Simulation summary

1. AuIn2Sn2Sb [R3m, #160], +1.2% biaxial strain in the (0001) plane: r²SCAN lattice constant a 4.576 Å, lattice constant c 27.91 Å, density 7.736 g/cm³, mean distance to the nearest neighbour 2.895 Å, shortest distance from Sn to its first shell of neighbours 2.804 Å, longest distance from Sn to its first shell of neighbours 3.378 Å
2. LaPt3B [P6/mmm, #191], -1.6% biaxial strain in the (0001) plane: PBE (remark: doubtful) energy relative to the unstrained cell 6.137 meV/atom
3. Hf2TiMoO8 [P2/m, #10]: SevenNet-l3i5 (machine-learned potential) volume 12.1 Å³ per atom
4. SnSi5C6 [Cm, #8], -3.6% biaxial strain in the (001) plane: r²SCAN volume 10.6 Å³ per atom
5. AuCo2BiO4 [C2/m, #12], -3% biaxial strain in the (001) plane, other dimensions held: PBEsol (remark: doubtful) energy relative to the unstrained cell 28.55 meV/atom
6. Cu3NbSe3S [R3m], -1% biaxial strain in the (11-20) plane: RPBE (remark: doubtful) mean electron mass 1.09 electron masses
7. ZnTe [F-43m]: PET-OMat-S+D3(BJ) (machine-learned potential) volume 28.2 Å³ per atom [lab value: volume = 28.22 Å³/atom (diffraction)]
8. In2AlAsSb2 [I-4m2]: PBEsol lattice constant a 4.423 Å, lattice constant c 18.79 Å, density 5.195 g/cm³, mean distance to the nearest neighbour 2.669 Å
9. Sn3PbGe4Si4 [Cm, #8]: GFN1-xTB (tight binding) volume 26.5 Å³ per atom
10. PdSn4 [Ccce, #68], -1.5% biaxial strain in the (100) plane: PBE lattice constant a 6.619 Å, lattice constant b 11.49 Å, lattice constant c 6.432 Å, density 7.891 g/cm³, mean distance to the nearest neighbour 2.809 Å, shortest distance from Pd to its first shell of neighbours 2.809 Å [lab value: PdSn4 (Ccce): a = 6.441 Å (298 K, Bond X-ray diffractometry, on the paper's own axes)]
11. MgZn3O4 [Cm, #8], +2.4% biaxial strain in the (100) plane: MACE-MPA-0 (machine-learned potential) volume 12.6 Å³ per atom
12. palladium(II) selenide [P6_3/mmc, #194]: r²SCAN lowest optical phonon at the zone centre (negative if imaginary) 84.53 cm⁻¹
13. NbSeTe, sheet, +2% biaxial strain in its plane: r²SCAN density of states within about 0.2 eV of the Fermi level 0.979 states/eV per atom, energy relative to the unstrained cell 9.830 meV/atom, mean in-plane stress, positive in tension 1.988 N/m
14. Ta5NbC3 [Cm, #8], -2% biaxial strain in the (100) plane: r²SCAN longest distance from C to its first shell of neighbours 2.211 Å, strain normal to the (100) plane 1.439 %
15. PtPd2NiSi4 [Pm, #6], +2.25% uniaxial strain along [010]: PBE volume 14.5 Å³ per atom
16. Mg3CdZn4Te8 [Pm, #6]: PBE mean distance from the Te site to its 4 nearest neighbours 2.757 Å
17. Hf3GeO8 [Cm, #8]: optB88-vdW volume 13.9 Å³ per atom
18. Co3NiGeSi3 [R3, #146], +1.5% shear strain between [11-20] and [1-100]: PET-OMat-S (machine-learned potential) energy relative to the unstrained cell 0.772 meV/atom, shear stress 1.442 GPa
19. RuMo [P-6m2, #187], on the lattice of RuIr: r²SCAN calculated band gap 0.00 eV [lab value: unstrained Mo0.5Ru0.5 (alloy): band gap = 0 eV (a metal, no gap)]
20. RuFe [Pm-3m, #221]: PBE (remark: without LO-TO splitting) top optical phonon 190 cm⁻¹
21. TiRu3O8 [P2/m, #10], -3% biaxial strain in the (001) plane, other dimensions held: PBEsol density of states within about 0.4 eV of the Fermi level 0.599 states/eV per atom, energy relative to the unstrained cell 38.18 meV/atom, mean in-plane stress, positive in tension -20.53 GPa
22. Mg3Zn2Cd3Se8 [Pm, #6]: PET-OMat-S (machine-learned potential) lowest optical phonon at the zone centre (negative if imaginary) 31.93 cm⁻¹
23. LaYAl2O6 [R32]: LAK lowest optical phonon at the zone centre (negative if imaginary) -69.96 cm⁻¹
24. β-nickel monoaluminide: PBE elastic constant C44 117.2 GPa, Poisson's ratio (Hill average) 0.304, longitudinal speed of sound in a polycrystal 6.583 km/s, transverse speed of sound in a polycrystal 3.494 km/s, elastic Debye temperature 506.1 K [lab value: C44 = 116 GPa, Poisson's ratio = 0.318 (ultrasonic pulse-echo)]
25. InGaTe2 [I222, #23]: PBEsol (remark: doubtful: the gap is so narrow that the bands may be crossed or inverted) calculated smallest direct gap 0.052 eV
26. NiPdCu2In2 [P-6m2, #187]: PET-OMat-S (machine-learned potential) energy of formation -0.10 eV per atom
27. La2ScAlO6 [P4/mmm]: PBEsol elastic constant C13 99.40 GPa, elastic constant C33 367.9 GPa, elastic constant C44 30.28 GPa, Poisson's ratio (Hill average) 0.332, longitudinal speed of sound in a polycrystal 6.715 km/s, transverse speed of sound in a polycrystal 3.365 km/s
28. bct tin [I4/mmm, #139], started as Immm: PBEsol volume 26.3 Å³ per atom [lab value: volume = 29.51 Å³/atom (diffraction)]
29. InGa3Al2N6 [Cm]: HSE06@PBE calculated smallest direct gap 2.802 eV
30. InGaAlAs3 [Pmm2], +0.75% uniaxial strain along [001]: PBEsol mean electron mass 0.04 electron masses
31. cesium hexachloropalladate(IV) [Fm-3m, #225]: PET-MAD-S 1.6+D3(BJ) (machine-learned potential) (remark: without LO-TO splitting) top optical phonon 335 cm⁻¹ [lab value: highest zone-centre phonon = 338 cm⁻¹ (powder, far-infrared ATR peak)]
32. layered perovskite distrontium ruthenate: vdW-DF-C09 density of states within about 0.2 eV of the Fermi level 0.505 states/eV per atom, largest spin moment on one atom 0.000 μB